Calculated properties

With DFT (PBEsol), we obtain for AlZn (P-6m2, hexagonal) a ρ of 4.962 g/cm³, an average distance from each atom to its closest neighbor of 2.780 Å, an a-axis length of 2.780 Å, a cell parameter along the c axis of 4.618 Å and an average distance from the Al site to its 12 nearest neighbors of 2.796 Å.
With DFT (PBE), we obtain for FeHfO3 (R-3, rhombohedral) a ρ of 7.890 g/cm³, an average distance from each atom to its closest neighbor of 2.061 Å, an a-axis length of 5.378 Å, a cell parameter along the c axis of 14.23 Å and an average distance from the Fe site to its 6 nearest neighbors of 2.169 Å.
With DFT (PBE), we obtain for B2 AgLa a ρ of 7.279 g/cm³, an average distance from each atom to its closest neighbor of 3.319 Å, an a-axis length of 3.833 Å and an average distance from the La site to its 8 nearest neighbors of 3.319 Å. Measurements on it find a = 3.76 Å (diffraction).
With DFT-LDA, we obtain for Pb2SSe (C2/c) a ρ of 8.279 g/cm³, an average distance from each atom to its closest neighbor of 2.955 Å, an a-axis length of 14.57 Å, a cell length b of 8.411 Å, a cell parameter along the c axis of 7.292 Å and a β angle of the conventional unit cell of 109.4 °.
Calculations on KBiTi2O6 (I-42m, tetragonal) with DFT (PBEsol) yield a ρ of 6.261 g/cm³, an average distance from each atom to its closest neighbor of 2.075 Å, an a-axis length of 5.439 Å, a cell parameter along the c axis of 7.887 Å and an average distance from the Bi site to its 12 nearest neighbors of 2.745 Å. When K0.5Bi0.5TiO3 (alloy, tetragonal, P4mm) is measured, the density is 5.77 g/cm³ (ceramic, 298 K, X-ray density, powder XRD Rietveld).
With PBE+D3(BJ), we obtain for germanium diselenide (P-3m1, trigonal) a ρ of 5.743 g/cm³, an average distance from each atom to its closest neighbor of 2.573 Å, an a-axis length of 3.600 Å, a cell parameter along the c axis of 5.941 Å and an average distance from the Ge site to its 6 nearest neighbors of 2.573 Å. In experiments on GeSe2 (amorphous), the density is 4.16 g/cm³ (293 K).
Calculations on BiPO5 (Cc, monoclinic) with DFT (PBE) yield a ρ of 5.143 g/cm³, an average distance from each atom to its closest neighbor of 1.614 Å, an a-axis length of 5.214 Å, a cell length b of 17.96 Å, a cell parameter along the c axis of 4.548 Å and a β angle of the conventional unit cell of 104.0 °.
With DFT (PBEsol), we obtain for WTi3Si2Ta2 (Pm, monoclinic) a ρ of 9.906 g/cm³, an average distance from each atom to its closest neighbor of 2.607 Å, an a-axis length of 4.445 Å, a cell length b of 3.363 Å, a cell parameter along the c axis of 8.364 Å and a β angle of the conventional unit cell of 91.67 °.
Calculations on TiSiO4 (F-43m) with DFT (PBE) yield a ρ of 1.849 g/cm³, an average distance from each atom to its closest neighbor of 1.662 Å, an a-axis length of 7.951 Å and an average distance from the Ti site to its 4 nearest neighbors of 1.810 Å.
With rev-vdW-DF2, we obtain for AgSn2SbBr8 (P4mm) a ρ of 3.764 g/cm³, an average distance from each atom to its closest neighbor of 2.760 Å, an a-axis length of 5.613 Å, a cell parameter along the c axis of 15.49 Å and an average distance from the Ag site to its first coordination shell of 2.610 Å.
With DFT (PBEsol), we obtain for IrPt (Pm-3m, cubic) a ρ of 21.64 g/cm³, an average distance from each atom to its closest neighbor of 2.682 Å, an a-axis length of 3.097 Å and an average distance from the Ir site to its 8 nearest neighbors of 2.682 Å.
With r2SCAN meta-GGA, we obtain for Ba2CoMoO6 (Fm-3m, cubic) a ρ of 6.673 g/cm³, an average distance from each atom to its closest neighbor of 2.135 Å, an a-axis length of 8.057 Å and an average distance from the Co site to its 6 nearest neighbors of 2.091 Å. In the lab, it shows a = 8.086 Å.